First-principles data

Sn2SSeTe2 (Pm) / r2SCAN+D3(BJ) (remark: without LO-TO splitting) / top zone-centre optical mode: 268 cm⁻¹
BeZn2CdS4 (P-42m) / r2SCAN (remark: without LO-TO splitting) / top zone-centre optical mode: 471 cm⁻¹
Sr2CoO2Cl2 (I4/mmm) / r2SCAN (remark: without LO-TO splitting) / top zone-centre optical mode: 505 cm⁻¹
KGdTe2 (R-3m), uniaxially strained by +1.6% along [0001] / HSE06 (remark: without LO-TO splitting) / top zone-centre optical mode: 150 cm⁻¹
K2AuH (R-3m) / PBEsol (remark: doubtful: two programs disagree under PBEsol; without LO-TO splitting) / top zone-centre optical mode: 559 cm⁻¹
ordered Ga0.8Al0.2N (Imm2) / PBEsol (remark: without LO-TO splitting) / top zone-centre optical mode: 720 cm⁻¹
Pd5ZnSe (P4/mmm) / PBEsol (remark: without LO-TO splitting) / top zone-centre optical mode: 231 cm⁻¹
AuInAg2 (P4/mmm) / PET-OMat-S (machine-learned potential) (remark: without LO-TO splitting) / top zone-centre optical mode: 134 cm⁻¹
ordered PtSe0.5S0.5 (Fmmm) / r2SCAN (remark: without LO-TO splitting) / top zone-centre optical mode: 398 cm⁻¹
CuInSiS4 (I-4) / r2SCAN+D4 (remark: without LO-TO splitting) / top zone-centre optical mode: 525 cm⁻¹
Ti3Si4C7 (R3m), +1% equibiaxial strain in (10-10) / r2SCAN (remark: without LO-TO splitting) / top zone-centre optical mode: 851 cm⁻¹
Ta2PtCu3 (R-3m) / PET-MAD-S 1.6 (machine-learned potential) (remark: without LO-TO splitting) / top zone-centre optical mode: 346 cm⁻¹
Rb2TeCl4I2 (I4/m), constrained to the Cs2TeCl4I2 lattice / PBEsol (remark: without LO-TO splitting) / top zone-centre optical mode: 256 cm⁻¹
Nb4Co3Ir (I4/mmm), uniaxially strained by -1.5% along [110] / r2SCAN (remark: without LO-TO splitting) / top zone-centre optical mode: 274 cm⁻¹
InGa5BP7 (R3m), constrained to the InGa5BAs7 lattice / PBEsol (remark: without LO-TO splitting) / top zone-centre optical mode: 645 cm⁻¹
Al6Si5 (R-3c), -2.4% biaxial strain in the (0001) plane, other dimensions held / r2SCAN (remark: without LO-TO splitting) / top zone-centre optical mode: 460 cm⁻¹
As3AlN3Sb (Cm) / r2SCAN (remark: without LO-TO splitting) / top zone-centre optical mode: 795 cm⁻¹
Ga2O3 (Pnma) / r2SCAN (remark: without LO-TO splitting) / top zone-centre optical mode: 802 cm⁻¹ [observed: Ga2O3 (monoclinic beta, C2/m): highest zone-centre phonon 766.7 cm⁻¹ (single crystal, 300 K, Raman scattering)]
Ba2NiZn (R3m) / HSE06 (remark: without LO-TO splitting) / top zone-centre optical mode: 139 cm⁻¹
FeAlO4 (P2_1/c), constrained to the RuAlO4 lattice / PBEsol (remark: without LO-TO splitting) / top zone-centre optical mode: 684 cm⁻¹
ordered WSe1.5Te0.5 (P-6m2) / PET-OMAD-S+D3(BJ) (machine-learned potential) (remark: without LO-TO splitting) / top zone-centre optical mode: 306 cm⁻¹
TiSi2C3 (P3m1) / PBEsol (remark: without LO-TO splitting) / top zone-centre optical mode: 871 cm⁻¹
SrLiBi (P-6m2) / optB88-vdW (remark: without LO-TO splitting) / top zone-centre optical mode: 363 cm⁻¹
SrPdO3 (C2/m) / vdW-DF (remark: without LO-TO splitting) / top zone-centre optical mode: 567 cm⁻¹
Sc2SnAs (R-3m) / PBEsol (remark: without LO-TO splitting) / top zone-centre optical mode: 278 cm⁻¹
ZrAu2Al (Fm-3m) / PBEsol (remark: without LO-TO splitting) / top zone-centre optical mode: 200 cm⁻¹
CsSnI3 (I4/mcm) / HSE06 (remark: without LO-TO splitting) / top zone-centre optical mode: 112 cm⁻¹
Ti3Pt3GeSi2 (Imm2) / PBEsol (remark: without LO-TO splitting) / top zone-centre optical mode: 360 cm⁻¹
La4NiPt3Si4 (C2), at a pressure of 0.5 GPa / PBEsol (remark: without LO-TO splitting) / top zone-centre optical mode: 345 cm⁻¹
CoNi2Ag (R-3m) / r2SCAN (remark: without LO-TO splitting) / top zone-centre optical mode: 288 cm⁻¹
Pb3SnSe4 (P4/mmm) / PBEsol (remark: without LO-TO splitting) / top zone-centre optical mode: 140 cm⁻¹
SrMg2TeO6 (R-3), at a pressure of 7.5 GPa / PBEsol (remark: without LO-TO splitting) / top zone-centre optical mode: 767 cm⁻¹